CsCl-type TlBr, after r2SCAN+rVV10 structural relaxation | DFT-PBEsol (remark: on the structure from r²SCAN+rVV10, of the electrons alone, at long wavelengths) | RI 2.54 | linear birefringence 0.000; vs experimental value: refractive index 2.37
InSb2Se4Br (C2/m) | rVV10 | a-axis length 21.115 angstrom | cell parameter along the b axis 4.111 angstrom | cell parameter along the c axis 12.091 angstrom | lattice angle β 118.25 deg; vs experimental value: a = 20.772, b = 4.002, c = 11.939 Å (293 K, X-ray diffraction, on the paper's own axes)
cadmium thiogallate (CdGa2S4) | DFT-PBEsol | calculated Eg 2.2 eV; vs experimental value: band gap 3.44 eV (defect chalcopyrite, 298 K)
chalcopyrite AgInSe2 (I-42d) | vdW-DF-cx | a-axis length 6.113 angstrom | cell parameter along the c axis 11.844 angstrom; vs experimental value: a = 6.102, c = 11.69 Å (chalcopyrite, 298 K)
CdSb (Pbca) | optB86b-vdW | a-axis length 6.530 angstrom | cell parameter along the b axis 8.324 angstrom | cell parameter along the c axis 8.599 angstrom; vs experimental value: a = 6.47 Å (300 K, on the paper's own axes)
β-Ga2Se3 (Cc), on the r2SCAN structure | QSGW with the vertex | calculated Eg 2.6 eV; vs experimental value: band gap 1.96 eV (β, 300 K, indirect, electroabsorption)
TiRh (P4/mmm) | AM05 | site-resolved spin magnetic moment of Ti 0.00 μB
LaPO4 (P21/c) | r2SCAN+D3 | V/N 13 Å³ per atom; vs experimental value: volume 12.79 Å³/atom (diffraction)